zinc-blende CdS in F-43m, #216, temperature: 600, bands: hse06, doping: 21
functional: r²SCAN's bands fitted to HSE06's (with spin-orbit coupling)
HSE06+SOC band gap of the bands used (negative for band overlap): 2.09 eV

SrTa2O6 in Pnma, #62
functional: an optimally tuned hybrid (PBE-based, with a spin-orbit correction)
calculated energy difference ΔE_g between the smallest direct and fundamental band gaps using the optimally tuned (OT) hybrid: 0.00 eV

CaCo2F6 in P-31m, #162
functional: Boltzmann equation in r²SCAN+U
remark: without scattering by spins
maximum-to-minimum directional phonon thermal conductivity ratio at room temperature from r²SCAN+U: 1.39
lowest directional κ_L at room temperature (r²SCAN+U): 4.79 W/(m K)
orientation-averaged phonon thermal conductivity at room temperature from r²SCAN+U Boltzmann transport calculations: 6.02 W/(m K)

Cu2BeGeSe4 in I-42m, (102) surface
functional: r2SCAN
surface energy σ: 0.47 J/m^2

BeZnGe2As4 in I-4, #82
functional: r2SCAN
modulus of elasticity in shear: 51 GPa
Young modulus: 123 GPa

Cd4Se3S in Pmn21, #31
functional: r²SCAN+rVV10
a-axis lattice thermal conductivity at room temperature (r2SCAN, phonon BTE): 4.49 W/(m K)
κ_L along b at room temperature (r2SCAN, phonon BTE): 4.46 W/(m K)
r2SCAN BTE lattice thermal conductivity along c at room temperature: 4.90 W/(m K)
mean free path above which phonons carry half of the heat at room temperature (Boltzmann transport, r²SCAN): 153.0 nm
Tr(κ_L)/3 of the isotopically pure material at room temperature (BTE, r2SCAN functional): 4.68 W/(m K)
r2SCAN BTE 4ph share of heat-carrying phonon scattering at room temperature: 40.0 %

ZnBeGe2N4 in Pc
functional: HSE06
calculated VBM–CBM gap: 3.99 eV

Ca3Nb2O8 in I41/a
functional: HSE06
calculated minimum direct band gap: 5.23 eV

Mg2Zn3SeS4 in Cmc21, #36
functional: r2SCAN
modulus of elasticity in shear: 27 GPa
Young modulus: 72 GPa

Sc2O3 in R-3c, #167
functional: HSE06
largest principal value of the lattice thermal conductivity tensor at room temperature (HSE06): 15.65 W/(m K)

Ta3AlB8 in P6/mmm, #191
functional: r2SCAN
formation energy from the elements: -0.52 eV/atom

BaLa2ZnO5 in I4/mcm, #140
functional: HSE06
calculated VBM–CBM gap: 4.66 eV
observed: optical gap 4.7 eV (roughly, from a Tauc plot for an indirect gap, at an unstated temperature, by diffuse reflectance, on a powder)